DFT results

trigonal MgN2Zr in P3m1, trigonal; vdW-DF3-opt1; effective mass of electrons: 0.82 m_0
NiCo6Ge in P-6m2; MS-PBEl; DOS within ~0.2 eV of EF: 0.642 states/eV per atom; near-EF spin polarization: -47.65 %; largest on-site spin moment: 1.724 Bohr magnetons
tetragonal AlGa6Mg in P4/mmm, tetragonal, pressure: 5 GPa; PET-OMat-S (machine-learned potential); atomic volume: 17.0 Å³ per atom
tetragonal Br4GeLi2 in I4/mmm, tetragonal; MS0; formation enthalpy: -1.02 eV per atom
monoclinic AuBiPbSe3 in P2_1/m, monoclinic; GGA-PBEsol; mass density: 8.818 g/cm³; average distance from each atom to its closest neighbor: 2.799 angstrom; β (conventional cell): 102.7 deg; avg. NN distance at the Pb site (10 neighbors): 3.387 angstrom
FeAlO4 in I41md; HSE06 hybrid DFT; atomic volume: 8.9 Å³ per atom
tetragonal NiO (nickel monoxide) in I4/m, tetragonal; r²SCAN+rVV10; mass density: 6.031 g/cm³; average distance from each atom to its closest neighbor: 1.871 angstrom; lattice parameter a: 6.687 angstrom; lattice parameter c: 3.679 angstrom; avg. NN distance at the Ni site (3 neighbors): 1.882 angstrom; vs experimental value: NiO (NaCl type, Fm-3m): density 6793 kg/m³
ScSb in P63/mmc, started as wurtzite; HSE06 hybrid DFT; bulk elastic modulus: 53 GPa; vs experimental value: ScSb (Fm-3m): bulk modulus 58 GPa (powder, synchrotron X-ray diffraction under pressure)
trigonal AgRh2 in P-3m1, trigonal; PBEsol+SOC; DOS within ~0.2 eV of EF: 1.168 states/eV per atom
orthorhombic Cr2N4TaTi in Pmm2, orthorhombic, pressure: 4.5 GPa; HSE06 hybrid DFT (remark: doubtful); largest on-site spin moment: 2.662 Bohr magnetons
trigonal AsCNbZr in P-3m1, trigonal, P-3m1 atomic arrangement with 15% mixed pairs; GGA-PBEsol (remark: doubtful); ΔE relative to the P-3m1 ordered structure (10% unlike pairs): 29.35 meV/atom
tetragonal Cu2FN in I4_1/amd, tetragonal; GGA-PBEsol; DOS within ~0.2 eV of EF: 0.804 states/eV per atom
monoclinic Fe2MnNi8 in C2/m, monoclinic, +3.6% [100] uniaxial strain; TM; DOS within ~0.4 eV of EF: 0.928 states/eV per atom; near-EF spin polarization: -47.07 %; largest on-site spin moment: 3.292 Bohr magnetons
SnTiO3 in R-3c; HSE06 hybrid DFT; absorption edge at α = 10 μm⁻¹: 3.252 eV; optical reflectivity at a wavelength of 589 nm: 22.81 %; 589 nm refractive index: 2.829; extinction coefficient κ (λ = 589 nm): 0.014; 193 nm refractive index: 2.579; extinction coefficient κ (λ = 193 nm): 2.283
TaIrCo4 in F-43m; HISS; theoretical band-gap energy: 0.00 eV
Hf2CS in P63/mmc, on the lattice of Hf2CSe; r2SCAN meta-GGA; average distance from each atom to its closest neighbor: 2.424 angstrom; avg. NN distance at the S site (6 neighbors): 2.737 angstrom